DFT results

| formula | symmetry | system | theory | remark | result | lab value |
|---|---|---|---|---|---|---|
| orthorhombic In₂Ba₃O₆ | Pmc2₁ | - | r²SCAN | - | volume 16.8 Å³ per atom | In2Ba3O6 (I4/mmm): volume 17.29 Å³/atom (diffraction) |
| (1 1 1)-oriented cubic V₃Hf₃N surface | Fd-3m | - | r2SCAN+rVV10 | - | surface energy 2.19 J/m² | - |
| MgWRu2 | Fm-3m | (331) surface | r²SCAN | - | surface energy 2.83 J/m² | - |
| orthorhombic TcMo₇S₁₆ | Amm2 | - | r2SCAN+rVV10 | - | volume 18.1 Å³ per atom | - |
| MgHg3S4 | I-42m | - | the study of doping limits (r2SCAN+rVV10, against HSE06's band edges) | - | p-type doping limit above the valence-band top 0.36 eV; n-type doping limit below the conduction-band bottom -0.41 eV; lower doping limit -0.41 eV | - |
| tetragonal HfGeO₄ (hafnium germanate) | I4₁/a | - | a fit to the RPA's screening (on r2SCAN's bands) | - | inverse range of the screening 1.52 Å⁻¹ | - |
| monoclinic Co₆Fe | C2/m | - | r²SCAN | - | shear modulus 108 GPa; Young's modulus 276 GPa | - |
| monoclinic ZnNiLa₂ | P2₁/m | - | r²SCAN | - | bulk modulus 37 GPa | - |
| monoclinic Sn₅Cu₆ | C2/c | - | LDA | - | shear modulus 46 GPa; Young's modulus 121 GPa | shear modulus 32.68 GPa (293 K, from Young's modulus and Poisson's ratio measured in compression), Young's modulus 130 GPa (nanoindentation) |
| (0 1 0)-oriented orthorhombic CdMg₃Se₄ surface | Pmn2₁ | - | r²SCAN | - | surface energy 0.43 J/m² | - |
| orthorhombic In₉Ni₄Ce₁₁ | Cmmm | - | r²SCAN | - | energy of formation -0.51 eV per atom | - |
| monoclinic MgNa₄Si₂Se₆ | C2 | - | r²SCAN | - | volume 23.4 Å³ per atom | - |
| BaLu2O4 | Pnma | - | the study of doping limits (r2SCAN, against HSE06's band edges) | - | n-type doping limit below the conduction-band bottom 0.18 eV; p-type doping limit above the valence-band top 0.53 eV | - |
| tetragonal AlInAg₂Te₄ | I-4 | - | HSE06+D3 | - | volume 30.8 Å³ per atom | - |
| (1 1 0)-oriented cubic Ga₄Mn surface | Im-3m | - | r²SCAN | - | work function 3.90 eV | - |
| rhombohedral Hf₃C₂F₂ | R-3m | non-spin-polarized | r²SCAN | - | energy of formation -2.05 eV per atom | - |
| hexagonal ZnPrGe | P6₃/mmc | - | r²SCAN | - | mean energy of a set of vacancies 1.91 eV | - |
| tetragonal Nb₅Ta₃ | P4/mmm | - | r²SCAN | - | shear modulus 41 GPa; Young's modulus 115 GPa | - |
| hexagonal Zr₄InN₃ | P6₃/mmc | - | GGA-PBEsol | - | density 7.54 g/cm³; energy above competing phases -9 meV/atom; states at Fermi level 0.26 per eV per atom | - |
| orthorhombic MoCu₂O₄ | Fddd | - | r2SCANh | - | volume 14.7 Å³ per atom | - |
| (0 1 0)-oriented orthorhombic Sc₄As₃S surface | Cmmm | - | r²SCAN | on the Sc2AsS side of (010), N next to Sc, H to As | barrier to splitting adsorbed NH3 in r2SCAN 1.61 eV; barrier to splitting gaseous NH3 in r2SCAN 0.64 eV; transition-state energy for splitting NH3 in r2SCAN 0.641 eV | - |
| rhombohedral AlSc₇Au₈S₁₆ | R-3m | non-spin-polarized | r2SCANh | - | volume 22.3 Å³ per atom | - |
| rhombohedral SnAs₃ | R-3m | - | r2SCAN+rVV10 | - | bulk modulus 48 GPa | - |
| orthorhombic AlGaFe₆ | Cmmm | - | r²SCAN | - | energy of formation -0.15 eV per atom | - |